First-principles data

r²SCAN0 gives monoclinic BiSbSeTe$_{2}$ (Cm, monoclinic) ((001) biaxial strain, ε = +1%) a computed smallest direct gap of 1.198 eV.
HSE06@PBE predicts that rhombohedral CdK$_{4}$P$_{2}$ (R$\bar{3}$m, rhombohedral) has a computed smallest direct gap of 1.550 eV.
GW (G₀W₀@PBE) gives calcite-type CO$_{3}$Zn (-3.6% [0001] uniaxial strain) a computed smallest direct gap of 7.297 eV.
DFT (r2SCAN) predicts that orthorhombic GaIn$_{2}$P$_{3}$ (Imm2, orthorhombic) (cell parameters taken from In$_{2}$GaAs$_{3}$) has a computed smallest direct gap of 0.649 eV.
hybrid DFT (HSE06) gives tetragonal GeO$_{2}$ a computed smallest direct gap of 3.080 eV. Experiment gives it a band gap of 4.68 eV (rutile).
PBE0@PBE gives MgSb2O6 (P42/mnm) (-1.5% biaxial strain in the (001) plane) a computed smallest direct gap of 3.620 eV. When unstrained MgSb2O6 (P42/mnm) is measured, the optical gap is 4.3 eV (powder, optical).
HSE06@PBE predicts that AlGaO3 (R3c) has a computed smallest direct gap of 6.152 eV. Experiment gives AlGaO3 (alloy, R-3c) a band gap of 6.45 eV (film, XPS energy-loss onset).
hybrid DFT (HSE06) predicts that alumotantite (AlO$_{4}$Ta) ((001) biaxial strain, ε = -1%) has a computed smallest direct gap of 4.963 eV.
HSE06@PBE gives monoclinic BeCdSSe (Cm, monoclinic) a computed smallest direct gap of 2.531 eV.
PBE0 gives tetragonal CaO$_{3}$Ti (P4mm, tetragonal) (cell parameters taken from PbTiO$_{3}$) a computed smallest direct gap of 5.232 eV. As measured, unstrained CaO3Ti (orthorhombic perovskite, Pnma) has a smallest direct gap of 3.5 eV (Gamma-Gamma, approximate).
PBE0@PBE predicts that FLi (under an applied pressure of 10 GPa) has a computed smallest direct gap of 13.56 eV. As measured, FLi (Fm-3m) at ambient pressure has a band gap of 13.7 eV (single crystal, optical absorption).
HSE06@PBE gives trigonal Ga$_{2}$In$_{2}$SSe$_{3}$ (P3m1, trigonal) (under an applied pressure of 0.5 GPa) a computed smallest direct gap of 1.310 eV.